Calculations on CoGe₂Ni₄PdPt₂Si₂ (I4mm, no. 107) with PBEsol yield a volume of 12.5 Å^3/atom.

With r²SCAN, we obtain for PtRh (Pm-3m, no. 221) a volume of 14.8 Å^3/atom.

With PBEsol, we obtain for ordered Mg₀.₂₅Zn₀.₇₅O (P-4m2, no. 115) ((001) in-plane biaxial strain of +2%) a volume of 11.9 Å^3/atom.

With MACE-MPA-0 (machine-learned potential), we obtain for CrRuTa₂ (Fm-3m, no. 225) a volume of 15.4 Å^3/atom.

Calculations on In2GaAlP3Sb (Cm) with HISS yield a volume of 24.6 Å^3/atom.

With optB88-vdW, we obtain for SeO2 (C2/c) (remark: doubtful: it relaxed to a cell whose proportions differ from the given one's by over 8%) a volume of 15.5 Å^3/atom. When SeO2 (P42/mbc) is measured, the volume is 14.65 Å³/atom (173 K, diffraction).

With mBEEF, we obtain for Ba₂ClH₃ (P-3m1, no. 164) a volume of 21.5 Å^3/atom.

With rVV10, we obtain for AsClSe (P2₁/m, no. 11) a volume of 25.2 Å^3/atom.

With MACE-MPA-0+D3(BJ) (machine-learned potential), we obtain for GaO₃Sc (Pcca, no. 54) a volume of 11.7 Å^3/atom.

Calculations on Au2Br3Cl (Pm) with HSE06+D3(BJ) yield a volume of 27.1 Å^3/atom.

Calculations on CdO₃Sn (P2₁/m, no. 11) with HSEsol yield a volume of 14.7 Å^3/atom.

With HSE06, we obtain for Ru3Ni2Al5 (P2/m) a volume of 12.6 Å^3/atom.

Calculations on Ca₃Hf₂Sb₆Zr (Cm, no. 8) with PBEsol yield a volume of 27.4 Å^3/atom.

With HSE06, we obtain for AlTaTiW (Pmmm, no. 47) a volume of 16.2 Å^3/atom.

Calculations on AgInSn (Ima2) with PBEsol yield a volume of 22.3 Å^3/atom.

Calculations on ordered InP₀.₈Sb₀.₂ (Cm, no. 8) (+3% uniaxial deformation along [100]) with GFN1-xTB (tight binding) yield a volume of 28.1 Å^3/atom.